First-principles data

Crystal & Symmetry & Case & Functional & Atomic volume [Å^3/atom] & observed \\
\hline
monoclinic ordered Ba₀.₅Ca₀.₅Mg₂As₂ & P2/m & - & DFT-PBEsol & 24.8 & - \\
L12 Pt3Ag & Pm-3m & +1.5% biaxial strain in the (110) plane & EAM (force field) & 15.3 & unstrained Pt3Ag (Pm-3m): volume 14.83 Å³/atom (diffraction) \\
monoclinic ordered In₁.₅Al₁.₅N₂P & Cm & - & DFT-PBEsol & 15.5 & - \\
rhombohedral ordered Ge₀.₇₅Sn₀.₂₅ & R3m & - & DFT-PBEsol & 26.3 & - \\